Calculated properties

[PBEsol] RuPtCuAl3 (Pmm2): density = 7.512 g/cc, mean NN distance = 2.455 Å, unit-cell edge length a = 4.013 Å, length of lattice vector b = 4.107 Å, c-axis length = 5.909 Å, mean Ru-site bond distance (CN = 10) = 2.776 Å
[PBEsol] B1 KF: density = 2.593 g/cc, mean NN distance = 2.650 Å, unit-cell edge length a = 5.299 Å, mean K-site bond distance (CN = 6) = 2.650 Å [measured: density 2.48 g/cm³ (NaCl type, 293 K), a = 5.328 Å (rocksalt)]
[PBEsol] L12 LaSn3 (Pm-3m): density = 7.758 g/cc, mean NN distance = 3.346 Å, unit-cell edge length a = 4.732 Å, mean La-site bond distance (CN = 12) = 3.346 Å [measured: a = 4.774 Å (quoted from Gambino et al.)]
[r2SCAN] Ba2Fe3O5 (Immm): density = 6.125 g/cc, mean NN distance = 2.161 Å, unit-cell edge length a = 3.669 Å, length of lattice vector b = 4.134 Å, c-axis length = 18.67 Å, mean radius of the first coordination shell around the iron site = 2.065 Å
[r2SCAN] B4NAsSb2 (Amm2): density = 5.612 g/cc, mean NN distance = 1.911 Å, unit-cell edge length a = 3.425 Å, length of lattice vector b = 6.733 Å, c-axis length = 9.642 Å, mean N-site bond distance (CN = 4) = 1.825 Å
[r2SCAN] Hf5C4As (Immm): density = 12.11 g/cc, mean NN distance = 2.312 Å, unit-cell edge length a = 3.347 Å, length of lattice vector b = 4.877 Å, c-axis length = 17.06 Å, mean As-site bond distance (CN = 6) = 2.554 Å
[r2SCAN] SnPTe3 (P21/m): density = 5.679 g/cc, mean NN distance = 2.766 Å, unit-cell edge length a = 7.628 Å, length of lattice vector b = 4.028 Å, c-axis length = 10.48 Å, ∠(a, c) of the conventional cell = 104.7 deg [measured: SnPTe3 (phase not stated): density 6.18 g/cm³]
[PBEsol] Ti7Si4 (R-3m): density = 4.438 g/cc, mean NN distance = 2.587 Å, unit-cell edge length a = 5.333 Å, c-axis length = 20.39 Å, mean radius of the first coordination shell around the silicon site = 2.650 Å
[r2SCAN] ReMn2Ga (Fm-3m): density = 12.43 g/cc, mean NN distance = 2.513 Å, unit-cell edge length a = 5.804 Å, mean Re-site bond distance (CN = 8) = 2.513 Å
[r2SCAN] RbFeF6 (R-3m): density = 3.532 g/cc, mean NN distance = 1.905 Å, unit-cell edge length a = 7.522 Å, c-axis length = 7.348 Å, mean Fe-site bond distance (CN = 6) = 1.760 Å
[r2SCAN] SrPdSn2 (Cmcm): density = 6.813 g/cc, mean NN distance = 2.878 Å, unit-cell edge length a = 4.655 Å, length of lattice vector b = 19.76 Å, c-axis length = 4.572 Å, mean Sr-site bond distance (CN = 15) = 3.628 Å
[r2SCAN] Cu2P2O7 (P21/c): density = 4.210 g/cc, mean NN distance = 1.596 Å, unit-cell edge length a = 4.557 Å, length of lattice vector b = 9.941 Å, c-axis length = 5.380 Å, ∠(a, c) of the conventional cell = 103.0 deg [measured: Cu2P2O7 (C2/c): density 4.15 g/cm³]
[r2SCAN] Ba2Ru4As3P (Amm2): density = 7.353 g/cc, mean NN distance = 2.565 Å, unit-cell edge length a = 5.841 Å, length of lattice vector b = 5.841 Å, c-axis length = 12.37 Å, mean Ba-site bond distance (CN = 20) = 3.706 Å
[HSE06+D3] C2H9N4O4As (Cc): density = 2.060 g/cc, mean NN distance = 1.162 Å, unit-cell edge length a = 6.588 Å, length of lattice vector b = 6.766 Å, c-axis length = 16.58 Å, ∠(a, c) of the conventional cell = 95.83 deg
[PBEsol] Lu2HfN2S2 (I4/mmm): density = 9.009 g/cc, mean NN distance = 2.338 Å, unit-cell edge length a = 4.098 Å, c-axis length = 13.62 Å, mean Lu-site bond distance (CN = 14) = 2.970 Å
[r2SCAN] Pd6IrPt (P4/mmm) (remark: doubtful): density = 14.32 g/cc